First-principles data

r2SCAN+rVV10 predicts that Na₃Lu₂Cl₉ [P1, no. 1] has an average volume per atom of 25 A^3/atom.
DFT-r2SCAN gives ScFe₂H₄ [I4₁/a, no. 88] an average volume per atom of 8 A^3/atom.
HSE06+D3 predicts that LaCI [C2/m] has an average volume per atom of 27 A^3/atom.
DFT-HSE06 predicts that ScAlAs₂ [I-42d, no. 122] has an average volume per atom of 26 A^3/atom.
r2SCAN+rVV10 predicts that CoTeO₄ [P-42₁m, no. 113] has an average volume per atom of 11 A^3/atom.
r2SCAN+D4 predicts that (PHF₂)(PF₃) [P1, no. 1] has an average volume per atom of 15 A^3/atom.
r2SCAN+D4 predicts that P₂SeSBr₄ [P1, no. 1] has an average volume per atom of 33 A^3/atom.
DFT-r2SCAN gives SrAg2As2 [I4/mmm] an average volume per atom of 22 A^3/atom.
DFT-PBE gives BaY₂O₄ [Cmcm, no. 63] an average volume per atom of 16 A^3/atom.
HSEsol gives CsBaBr3 [Cmcm] an average volume per atom of 42 A^3/atom.
DFT-r2SCAN gives RbBrCl₂ [Cccm, no. 66] an average volume per atom of 37 A^3/atom.
DFT-r2SCAN predicts that NbCoGa₈ [Pm-3m, no. 221] has an average volume per atom of 19 A^3/atom.
PBE0 predicts that BaZn(CO3)2 [R-3] has an average volume per atom of 13 A^3/atom.
r2SCAN+U+rVV10 predicts that WF₄ [Fmmm, no. 69] has an average volume per atom of 13 A^3/atom.
DFT-r2SCAN gives NaMgP [Pnma, no. 62] an average volume per atom of 20 A^3/atom.
DFT-r2SCAN predicts that Na4MoO4 [C2/m] has an average volume per atom of 15 A^3/atom.
DFT-r2SCAN gives CuFeSeS [C222, no. 21] an average volume per atom of 21 A^3/atom.
vdW-DF-cx predicts that LuHBr2 [R3m] has an average volume per atom of 21 A^3/atom.
DFT-r2SCAN gives HfNbCo₂ [Fm-3m, no. 225] an average volume per atom of 15 A^3/atom.
r2SCANh predicts that CuCd2AlSe4 [I-42m] has an average volume per atom of 25 A^3/atom.
r2SCAN+rVV10 predicts that Gd₃O₂Cl₅ [P2₁/m, no. 11] has an average volume per atom of 20 A^3/atom.
r2SCAN+D4 gives SbPO₂Cl₆ [C2/m, no. 12] an average volume per atom of 25 A^3/atom.
r2SCAN+U predicts that FePO₄ [C222₁, no. 20] has an average volume per atom of 15 A^3/atom. In the lab, FePO4 (P3121) shows a volume of 13.94 Å³/atom (diffraction).
DFT-HSE06 gives Pb2OF2 [P42/mcm] an average volume per atom of 21 A^3/atom. Experiment gives Pb2OF2 (P42/nmc) a volume of 19.02 Å³/atom (diffraction).